Simulation summary

At the r2SCAN level, the hafnium zirconium manganese antimonide Hf2Zr8MnSb5 in No. 97 shows a largest atomic magnetic moment of 3.63 μB, a saturation magnetization of 0.00 T, a magnitude of the spin polarisation P at the Fermi energy of 0.00 % and a min(E_non-FM) − E_FM of -30 meV per magnetic atom.
According to r²SCANh, the calcium vanadium molybdenum oxide Ca7VMo8O32 in No. 1 (remark: the magnetic order is undecided) has a largest atomic magnetic moment of 2.20 μB and a saturation magnetization of 0.06 T.
According to HSE06+D3, the uranium tin oxide USnO in No. 129 (remark: the magnetic order is undecided) has a largest atomic magnetic moment of 2.12 μB, a saturation magnetization of 0.54 T and a min(E_non-FM) − E_FM of 8 meV per magnetic atom.
At the r2SCAN level, Hf2Re3Mn in P63/mmc shows a largest atomic magnetic moment of 3.11 μB, a saturation magnetization of 0.00 T, a magnitude of the spin polarisation P at the Fermi energy of 0.00 % and a min(E_non-FM) − E_FM of -143 meV per magnetic atom.
At the r2SCAN level, the lead gadolinium oxide PbGd2O2 in No. 139 shows a largest atomic magnetic moment of 6.85 μB, a saturation magnetization of 0.00 T, a magnitude of the spin polarisation P at the Fermi energy of 0.00 % and a min(E_non-FM) − E_FM of -9 meV per magnetic atom.
At the r2SCAN level, DyFeBr in R-3m (remark: 4f moments left out; the magnetic order is undecided) shows a largest atomic magnetic moment of 1.73 μB, a saturation magnetization of 0.19 T, a magnitude of the spin polarisation P at the Fermi energy of 67 % and a min(E_non-FM) − E_FM of 0.0 meV per magnetic atom.
According to r2SCAN, the lanthanum manganese germanide LaMn2Ge2 in No. 139 has a largest atomic magnetic moment of 3.72 μB, a saturation magnetization of 0.00 T, a magnitude of the spin polarisation P at the Fermi energy of 0.00 % and a min(E_non-FM) − E_FM of -113 meV per magnetic atom. Experiment gives it an ordered moment of 3 μB (for Mn, 2 K, neutron diffraction) and a saturation moment per atom of 0.62 μB (single crystal, 0 K, magnetization).
According to r2SCAN, the scandium hafnium vanadium nitride Sc7Hf16VN16 in No. 69 (remark: the magnetic order is undecided) has a largest atomic magnetic moment of 1.29 μB, a saturation magnetization of 0.00 T, a magnitude of the spin polarisation P at the Fermi energy of 0.00 % and a min(E_non-FM) − E_FM of -3 meV per magnetic atom.
According to r2SCAN, the calcium scandium chromium oxide Ca3ScCrO6 in No. 167 has a largest atomic magnetic moment of 2.31 μB, a saturation magnetization of 0.00 T and a min(E_non-FM) − E_FM of -14 meV per magnetic atom.
According to r²SCAN+U, MnGe2O6 in No. 136 has a largest atomic magnetic moment of 2.60 μB, a saturation magnetization of 0.42 T and a min(E_non-FM) − E_FM of 1 meV per magnetic atom.
According to PBEsol, Sr3AuZr4As8O32 in No. 1 (remark: the magnetic order is undecided) has a largest atomic magnetic moment of 0.45 μB, a saturation magnetization of 0.02 T and a min(E_non-FM) − E_FM of 0.0 meV per magnetic atom.
According to r2SCAN, Tc3CoRu9 in Pm (remark: the magnetic order is undecided) has a largest atomic magnetic moment of 1.82 μB, a saturation magnetization of 0.13 T, a magnitude of the spin polarisation P at the Fermi energy of 1 % and a min(E_non-FM) − E_FM of 4 meV per magnetic atom.
According to r2SCAN, OsGa15Cu16Se24S8 in No. 1 has a largest atomic magnetic moment of 0.39 μB, a saturation magnetization of 0.00 T and a min(E_non-FM) − E_FM of -4 meV per magnetic atom.
According to r2SCAN, the barium yttrium nickel oxide BaY2NiO5 in No. 71 has a largest atomic magnetic moment of 1.54 μB, a saturation magnetization of 0.00 T and a min(E_non-FM) − E_FM of -87 meV per magnetic atom.
According to r2SCAN, CuTiO3 (copper(II) titanate) in No. 14 (remark: the magnetic order is undecided) has a largest atomic magnetic moment of 0.66 μB, a saturation magnetization of 0.22 T and a min(E_non-FM) − E_FM of 0.0 meV per magnetic atom.
At the r2SCAN level, Ba8Sr7ZrO32 in No. 1 shows a largest atomic magnetic moment of 0.65 μB, a saturation magnetization of 0.00 T and a min(E_non-FM) − E_FM of -10 meV per magnetic atom.